[PBE+U] FeLi2C2O6 (space group P2_1/c): formation energy = -2.03 eV/atom
[GGA-PBE] BaSr2MgGe2O8 (space group P-3m1), -4.5% biaxial strain in the (0001) plane, other dimensions held: electron effective mass = 0.41 m_e
[TPSS] ordered Mg0.625Cd0.375S (space group P-42m) (remark: doubtful: it includes the strain energy of another functional's geometry): formation energy = -1.16 eV/atom
[GGA-PBEsol] PtRu2Pd3Si3 (space group Amm2), +2% biaxial strain in (001), no Poisson relaxation: mean distance to the nearest neighbour = 2.430 Å, shortest distance from Pt to its first shell of neighbours = 2.385 Å, longest distance from Pt to its first shell of neighbours = 3.000 Å
[GGA-PBEsol] Th2BiO2I (space group P4mm): density = 10.47 g/cm³, mean distance to the nearest neighbour = 2.689 Å, lattice constant a = 4.151 Å, lattice constant c = 7.654 Å, mean distance from the Bi site to its 13 nearest neighbours = 3.494 Å
[PBE0@PBE] ordered GaP0.5As0.5 (space group P-4m2): theoretical smallest direct gap = 2.287 eV [measured: GaP0.5As0.5 (alloy, F-43m): smallest direct gap = 2.04 eV (polycrystal, 1e+17 carriers per cm³, 300 K, electroreflectance)]
[GGA-PBEsol] ordered GaP0.2As0.8 (space group R3m), +0.5% equibiaxial strain in (0001): volume = 22.3 Å³/atom
[GGA-PBEsol] WTaCN (space group Pmm2), +1% equibiaxial strain in (001): longest distance from Ta to its first shell of neighbours = 2.225 Å, strain normal to the (001) plane = -0.560 %
[GGA-PBE] InBN2 (space group I-42d): density = 6.498 g/cm³, mean distance to the nearest neighbour = 1.763 Å, lattice constant a = 4.533 Å, lattice constant c = 7.643 Å, mean distance from the B site to its 4 nearest neighbours = 1.622 Å
[PET-OMAD-S (machine-learned potential)] LiCdSn (space group P63/mmc): formation energy = -0.22 eV/atom
[GGA-PBEsol] Al2B2N3Sb (space group P3m1), 10 GPa: density of states within about 0.2 eV of the Fermi level = 0.167 states/eV per atom
[GFN1-xTB (tight binding)] ordered Ge0.3Si0.7 (space group R3m), -0.8% equibiaxial strain in (010): volume = 22.4 Å³/atom
[LDA] Rb3HI2 (space group P4/mmm) (remark: doubtful): electron effective mass = 0.43 m_e
[GGA-PBE] ZnCdSSe (space group P3m1): bulk modulus = 52 GPa
[HSEsol] Ge2PBr, sheet, -2% biaxial strain in its plane: ionization potential = 5.49 eV
[AM05] Pd (space group I4/mmm): volume = 14.6 Å³/atom [measured: Pd (Fm-3m): volume = 14.75 Å³/atom (diffraction)]
[GGA-PBEsol] Al2GaAsSb2 (space group P3m1), -2.25% equibiaxial strain in (0001): lowest optical phonon at the zone centre (negative if imaginary) = 40.87 cm⁻¹
[WC] PtCo3Fe4 (space group Cmmm): theoretical band gap = 0.00 eV
[PBE+U] Na4LuCrO5 (space group Cmcm): magnetic moment = 0.27 μB/atom
[LDA] Pb3AsPO8 (space group R3m), 2 GPa: volume = 13.1 Å³/atom
[GGA-PBE] CuAlTe2 (copper aluminium ditelluride) (space group I-42d), uniaxial [110] strain of -2.4%: mean transverse strain = 0.678 %
[Stillinger-Weber (force field)] Zn4Hg4S3Te5 (space group P3m1): volume = 27.1 Å³/atom
[GGA-PBE] KNaNb2O6 (NKN) (space group R3m), +3.6% shear, axes [0001] and [1-100]: energy relative to the unstrained cell = 0.970 meV/atom, shear stress = 0.807 GPa
[SCAN] infinite-layer CuCaO2: density of states within about 0.2 eV of the Fermi level = 0.171 states/eV per atom, mean Fermi velocity = 6.867 10⁵ m/s
[GGA-PBE] YSc2InN4 (space group I-4m2), +1% biaxial strain in the (001) plane (remark: doubtful): static dielectric constant = 127.1
[GGA-PBEsol] ZrSi3C2Ge2 (space group R3m): volume = 14.9 Å³/atom
[GGA-PBE] SrPbBi4O8 (space group Amm2): formation energy = -1.33 eV/atom
[GLLB-SC] ordered Ge0.5Si0.5O2 (space group C2), +1.6% biaxial strain in (001), no Poisson relaxation: theoretical smallest direct gap = 7.889 eV
[GGA-PBE] ordered Ta0.25Nb0.75P (space group Cc), ordered Cc structure with 38% unlike-atom pairs: theoretical band gap = 0.00 eV
[PET-OMAD-S (machine-learned potential)] Hf3ZrTi2N6 (space group Pm): shear modulus (Hill average) = 146.1 GPa, Young's modulus (Hill average) = 365.7 GPa, Poisson's ratio (Hill average) = 0.251, longitudinal speed of sound in a polycrystal = 6.521 km/s, transverse speed of sound in a polycrystal = 3.759 km/s, elastic Debye temperature = 562.3 K
[GGA-PBE] ordered AlAs0.25Sb0.75 (space group P3m1): shear modulus (Hill average) = 29.68 GPa, Young's modulus (Hill average) = 74.86 GPa, elastic constant C11 = 94.93 GPa, elastic constant C12 = 34.23 GPa, elastic constant C13 = 25.08 GPa
[MACE-MPA-0+D3(BJ) (machine-learned potential)] ZrTiS4 (space group P-3m1), +1.8% shear strain between [0001] and [1-100]: lowest optical phonon at the zone centre (negative if imaginary) = 27.39 cm⁻¹